DFT results

DFT (PBE) gives Sc2TaNbO8 in Cmmm, no. 65 a V/N of 12.1 Å³ per atom. MACE-MPA-0 (machine-learned potential) predicts that monoclinic tricobalt tetraselenide has a V/N of 16.4 Å³ per atom. As measured, Co3Se4 (C2/m) has a volume of 16.29 Å³/atom (diffraction). PBE+D3(BJ) gives Sb substituting for Se (SbSe) in rhombohedral silver bismuth selenide (12.5% Sb) a computed gap between the highest occupied and lowest unoccupied levels of 0.000 eV. PBE0@PBE gives Y2O3 (yttrium oxide) in R-3c, no. 167 a computed VBM–CBM gap of 6.92 eV. Measurements on Y2O3 (cubic, Ia-3) find a band gap of 5.6 eV. B3LYP gives ordered Si0.125Ge0.875 in P-43m, no. 215 a computed VBM–CBM gap of 0.91 eV. hybrid DFT (HSE06) predicts that a neutral W-on-Mo antisite in WMoS4 in P-6m2 (24-atom cell) has a computed largest energy gap near the Fermi level of 1.386 eV and a computed gap between the highest occupied and lowest unoccupied levels of 1.386 eV. In experiments on undoped WMoS4 (alloy, P63/mmc), the band gap is 1.4 eV (photoluminescence at ambient conditions). LAK predicts that the (010) surface of PbSO3 in P21/m (5.4 Å film) has an ionisation energy of 6.45 eV. DFT (PBE) predicts that BaAg2SnSe4 in I222 has a formation enthalpy of -0.74 eV atom⁻¹. DFT (PBEsol) gives Nb substituting for Ti (NbTi) in TiOsP in P-62m, no. 189 (11.1% Nb) a unit cell dimension a of 6.208 Å, a unit-cell parameter c of 3.701 Å, an average distance from the impurity site to the 15 nearest atoms of 2.891 Å and a ΔV_atom/V_atom of 0.462 %. DFT-LDA gives a (001)-oriented surface of FeB-type titanium monosilicide in Pnma, no. 62 (9.9 Å film) a mean density of states in a window of roughly ±0.2 eV centred on EF of 0.812 states/eV per atom. revPBE predicts that N substituting for O (NO) (next to 1 Sc and 2 Ta) in ScTaO4 (scandium tantalate) in I-4m2, no. 119 (1 in 20) (remark: doubtful: it includes the strain energy of another functional's geometry) has an energy of substitution of 4.68 eV. PBEsol+D3(BJ) gives NaBiF4 (sodium bismuth fluoride) in R-3m, no. 166 (remark: without LO-TO splitting) a highest Γ-point phonon frequency of 436 cm^-1. PET-OMat-S (machine-learned potential) gives a neutral Sb vacancy in GeBiSbTe4 in R3m (28-atom cell, from the pure elements) (remark: doubtful: it includes the strain energy of another functional's geometry) a formation energy E_f of 0.50 eV. DFT (PBEsol) gives InAl2GaO6 in R3 an elastic stiffness constant C44 of 91.20 GPa, a highest Gamma-point phonon wavenumber of the calculated cell of 677.8 cm^-1, an alloy formation enthalpy from the R3 parent compounds InAl3O6 and InGa3O6 of 11.16 meV atom⁻¹, a Poisson's ratio from the Hill-averaged bulk and shear moduli of 0.293, a polycrystalline longitudinal elastic wave velocity vl of 7.813 km s⁻¹ and a vt (polycrystal) of 4.231 km s⁻¹. DFT (PBEsol) gives a (110)-oriented surface of cubic zirconium nitride (19.3 Å film) a mean NN distance of 2.231 Å, a film thickness (nucleus to nucleus) of 17.52 Å and a minimum nearest-neighbour distance of 2.148 Å. DFT-LDA gives Mn substituting for Co (MnCo) in KCoO2 in Cmme, no. 67 (1 in 8) a unit cell dimension a of 5.233 Å, a unit-cell parameter b of 5.221 Å, a unit-cell parameter c of 7.718 Å, an average nearest-neighbor distance at the doped site of 1.707 Å and a ΔV_atom/V_atom of 0.305 %.